First-principles data

GFN1-xTB (tight binding) run on ordered Ge0.2Si0.8C [Cm], (100)-plane biaxial strain: +4.5% finished: volume per atom = 12.0 Å³/atom
vdW-DF-cx run on MoNbSi4Ti2 [Pmm2] finished: volume per atom = 14.9 Å³/atom
GGA-PBEsol run on TiNbMoSi6 [P2] finished: volume per atom = 13.8 Å³/atom
GGA-PBEsol run on GeNa6O8W [P2] finished: volume per atom = 11.8 Å³/atom
GGA-PBEsol run on RuNi [R-3m], +1% biaxial strain in the (0001) plane finished: volume per atom = 12.2 Å³/atom
MACE-MPA-0 (machine-learned potential) run on MoWZr [Imma], (001)-plane biaxial strain: +1% finished: volume per atom = 18.7 Å³/atom
PET-MAD-S 1.6+D3(BJ) (machine-learned potential) run on ordered Hf0.5Zr0.5S2 [C2/m] finished: volume per atom = 22.6 Å³/atom
r²SCAN run on NNb [I41md] finished: volume per atom = 10.9 Å³/atom [measured: NNb (Fm-3m): volume 10.52 Å³/atom (diffraction)]
GGA-PBEsol run on HfMo2N2W [P4mm] finished: volume per atom = 12.3 Å³/atom
PET-OMat-S+D3(BJ) (machine-learned potential) run on Au6Cs4S5 [P31m] finished: volume per atom = 32.2 Å³/atom [measured: volume 32.04 Å³/atom (diffraction)]
r2SCAN+D3(BJ) run on NbS7SeW3 [P3m1], +1.6% [11-20] uniaxial strain finished: volume per atom = 18.8 Å³/atom
GFN1-xTB (tight binding) run on fcc Ir [Fm-3m], P = 4.5 GPa finished: volume per atom = 14.9 Å³/atom [measured: Ir (Fm-3m) at ambient pressure: volume 14.15 Å³/atom (diffraction)]
r²SCAN run on tetragonal NbRu finished: volume per atom = 15.8 Å³/atom [measured: volume 15.88 Å³/atom (diffraction)]
GGA-PBE run on Be [P63/mmc] finished: volume per atom = 7.9 Å³/atom [measured: volume 8.11 Å³/atom (diffraction)]
r²SCAN run on CsCu4Se3 [P4/mmm] finished: volume per atom = 21.1 Å³/atom
r2SCAN+D4 run on Ag2S [P43212] finished: volume per atom = 19.8 Å³/atom [measured: Ag2S (P21/c): volume 18.95 Å³/atom (diffraction)]
MACE-MPA-0 (machine-learned potential) run on CN3Ru2Ta2 [C2/m] (remark: doubtful: it relaxed to a cell whose proportions differ from the given one's by over 8%) finished: volume per atom = 10.7 Å³/atom
GGA-PBE run on ordered LiTa0.5Nb0.5O3 [R3], (0001)-plane biaxial strain: +1.2% finished: volume per atom = 11.0 Å³/atom
DFT-LDA run on ordered SrTi0.5Zr0.5O3 [P4/mmm] finished: volume per atom = 12.6 Å³/atom
GGA-PBEsol run on GaAl3N4 [P3m1], +0.8% uniaxial strain along [0001] finished: volume per atom = 10.7 Å³/atom
GGA-PBEsol run on HgInO [Cmme] finished: volume per atom = 19.8 Å³/atom
GFN1-xTB (tight binding) run on GeO8Ti3 [Cm] (remark: doubtful: it relaxed to a cell whose proportions differ from the given one's by over 8%) finished: volume per atom = 10.3 Å³/atom
GGA-PBEsol run on As2GaIn2N [P3m1] finished: volume per atom = 21.8 Å³/atom
DFT-LDA run on h-BN finished: volume per atom = 8.8 Å³/atom [measured: volume 9.04 Å³/atom (diffraction)]